[DFT-PBE] hexagonal BaAuGe [P6_3/mmc], (0001) surface: WF = 1.62 eV
[DFT (r2SCAN)] TaO(AsO4) [Pnma], neutral O vacancy: M_tot(with vacancy) − M_tot(pristine) = 0.00 Bohr magnetons
[VASP (PBEsol with hybrid band edges)] CuAlS2–CuGaS2 alloy (10% CuGaS2) with zinc and silver doping concentrations of 10^20.5 and 10^20.5 cm⁻³, respectively (growth temperature 950 °C, anion share 1, copper share 1): log₁₀(solubility/cm⁻³) = 21.10, μ − μ_sat = -0.152 eV
[DFT (r2SCAN)] HgPbP14 [Pnma]: enthalpy of formation = -0.06 eV per atom
[our DFT code (PBE, 216 sites) and PyCCE] VV⁰ in 3C-SiC with side Ge and back Sn at (−1, −1, 0)% strain, 0.7% ¹³C and 3.5% ²⁹Si: isotropic part of the ¹³C hyperfine tensor at C1 = 111 MHz, nuclear-spin quantum memories per color center = 0.397, inhomogeneous dephasing time T_2* = 0.797 µs, T_2 = 1.71 ms
[DFT (r2SCAN)] MoSi2-type FeAl2: enthalpy of formation = -0.26 eV per atom [measured: FeAl2 (P-1): formation enthalpy -18.9 kcal/mol (298 K)]
[DFT (r2SCAN)] hexagonal LaCuO2 [P6_3/mmc], interstitial O: binding energy of a single interstitial O atom = 1.21 eV, lattice volume expansion due to a single oxygen interstitial = -0.4 Å³, Δμ_tot of the cell upon incorporation of a single O atom = 2 Bohr magnetons, magnitude of the volume change on inserting one O atom = 0.4 Å³
[HSE06, with the vacuum from r²SCAN+rVV10] RbInO [C2/m], (001) surface: ionization energy (HSE06) = 2.08 eV, electron affinity (EA) from the HSE06 hybrid functional = 0.91 eV
[DFT (r2SCAN)] hexagonal CaAcSi [P6_3/mmc]: enthalpy of formation = -0.38 eV per atom
[DFT (r2SCAN)] Ni2IrZn2 [C2/m]: enthalpy of formation = -0.15 eV per atom
[hybrid DFT (HSE06)] rhombohedral NdCuO2 [R-3m] (remark: 4f levels left out): computed direct band gap = 3.89 eV [measured: optical gap 3.14 eV (powder)]
[DFT (r2SCAN)] orthorhombic W3B [Cmcm], (131) surface: specific surface energy = 3.38 J m⁻²
[DFT (r2SCAN)] tetragonal Rh3TeS [P4mm]: magnetic moment per atom = 0.00 μB/atom
[DFT (r2SCAN)] orthorhombic Y2ZrSe5 [Pnma]: magnetic moment per atom = 0.00 μB/atom
[DFT (r2SCAN)] tetragonal Y5Pd2Tl [P4/mmm] (remark: the magnetic order is undecided): max. atomic moment = 0.33 Bohr magnetons, saturation magnetic polarisation J_s = 0.00 T, unsigned degree of spin polarisation at E_F = 0.0 %, magnetic energy difference ΔE = E_other − E_FM (lowest-energy other order) = 0.0 meV per magnetic atom
[DFT (r2SCAN)] MgTa2Pt2Sn [P-4m2]: mass density = 12.54 g cm⁻³, cohesion energy = 5.85 eV per atom, DOS at the Fermi level = 0.017 per eV per atom
[DFT (r2SCAN)] cubic BaAuSi [P2_13], neutral Ba vacancy defect: vacancy formation energy of the least electronegative element = 2.89 eV, M_tot(with vacancy) − M_tot(pristine) = 0.00 Bohr magnetons
[our DFT code (PBEsol)] Al2O3: α-Al2O3 with 1 C and 1 H added, and 1 Al and 2 O removed, in charge state +2, structure 21afcf: energy change from the start = 0.72 eV
[DFT-PBEsol] monoclinic ScNi3Ru3P4 [Pm]: atomic volume = 12.6 Å^3/atom
[hybrid DFT (HSE06)] β-SrBr2: computed band-gap energy = 5.39 eV
[DFT (r2SCAN)] tetragonal BaIr2GeSi [I4mm]: enthalpy of formation = -0.81 eV per atom
[DFT (r2SCAN)] tetragonal LaZrGe [I4/mmm]: enthalpy of formation = -0.76 eV per atom
[DFT (r2SCAN)] orthorhombic Li2BaSrSb2 [Pmn2_1]: electronic contribution to the dielectric constant from r2SCAN = 8.89
[DFT (r2SCAN)] orthorhombic Cs2SnO3 [Cmcm], (111) surface: specific surface energy = 0.44 J m⁻²
[DFT (r2SCAN)] tetragonal Rb2HgF4 [I4/mmm]: splitting between the top two valence bands at the VBM = 0.23 eV, minimum interband spacing to the next-higher band over near-edge electron states = 3.74 eV, smallest energy separation to the next band among states near the valence band maximum = 0.16 eV
[DFT (r2SCAN)] orthorhombic KSrBi2O6 [Pmc2_1]: mass density = 7.07 g cm⁻³, formation energy with respect to competing phases = -2 meV/atom, cohesion energy = 4.08 eV per atom, DOS at the Fermi level = 0.09 per eV per atom
[DFT-PBE] rock-salt CeS: magnetic moment per atom = 0.00 μB/atom
[r²SCAN+rVV10] tetragonal KN3 [I4/mcm]: magnetic moment per atom = 0.00 μB/atom
[DFT (r2SCAN)] rhombohedral TiBH [R-3m]: mass density = 4.23 g cm⁻³, formation energy with respect to competing phases = 10 meV/atom, cohesion energy = 5.22 eV per atom, DOS at the Fermi level = 0.18 per eV per atom
[DFT (r2SCAN)] cubic MgF2 [Pa-3]: magnetic moment per atom = 0.00 μB/atom
[DFT-PBE] Cs4LiTiO4 [I-4], (100) surface: specific surface energy = 0.04 J m⁻²
[DFT (r2SCAN)] cubic La3ThCN3 [Pm-3m]: enthalpy of formation = -1.18 eV per atom